Ni<sub>2</sub>TiO<sub>4</sub>(100) surface [Fd-3m] by r2SCAN+U => ionization potential (IP) 6.88 eV
Mg<sub>2</sub>InSbN<sub>4</sub>(010) surface [Pmn2<sub>1</sub>] by r2SCAN => ionization potential (IP) 5.11 eV
Ba<sub>2</sub>AuBi(111) surface [Fm-3m] by r2SCAN => ionization potential (IP) 2.89 eV
Fe(C<sub>4</sub>H<sub>8</sub>O<sub>2</sub>)Cl<sub>2</sub>·2H<sub>2</sub>O(011) surface [P2<sub>1</sub>/c] by r2SCAN+rVV10 => ionization potential (IP) 3.64 eV
Bi<sub>2</sub>SnSe<sub>4</sub>(0001) surface [R-3m] by r2SCAN => ionization potential (IP) 5.85 eV
Al5C3N [P63mc], (10-10) surface by r2SCAN => ionization potential (IP) 4.14 eV
MgSiO<sub>3</sub> ilmenite(0001) surface by r2SCAN => ionization potential (IP) 5.22 eV
Y(NO<sub>3</sub>)<sub>3</sub>(100) surface [P2<sub>1</sub>/c] by r2SCAN => ionization potential (IP) 8.59 eV
alpha-Fe<sub>2</sub>O<sub>3</sub>(01-12) surface [R-3c] by r2SCAN => ionization potential (IP) 5.74 eV [lab value: Fe2O3 (hematite (alpha, corundum type), R-3c): ionisation energy 6.6 eV (film, photoelectron spectroscopy)]
RbAsO<sub>2</sub>(100) surface [Pbcm] by r2SCAN+rVV10 => ionization potential (IP) 5.88 eV
InAl<sub>2</sub>N<sub>3</sub>(010) surface [Cmc2<sub>1</sub>] by r2SCAN => ionization potential (IP) 5.54 eV
Cs<sub>2</sub>Ni<sub>3</sub>S<sub>4</sub>(001) surface [Fmmm], without spin polarization by r2SCAN => ionization potential (IP) 2.58 eV
Sr<sub>4</sub>Zr<sub>3</sub>O<sub>10</sub>(001) surface [I4/mmm] by r2SCAN => ionization potential (IP) 4.60 eV
Sc2WO6 [P42/mnm], (110) surface by r2SCAN => ionization potential (IP) 7.37 eV
La<sub>3</sub>CuSiS<sub>7</sub>(10-10) surface [P6<sub>3</sub>] by r2SCAN => ionization potential (IP) 5.57 eV
AgIn<sub>3</sub>P<sub>2</sub>Te<sub>2</sub>(001) surface [P-4m2] by r2SCAN+rVV10 => ionization potential (IP) 5.41 eV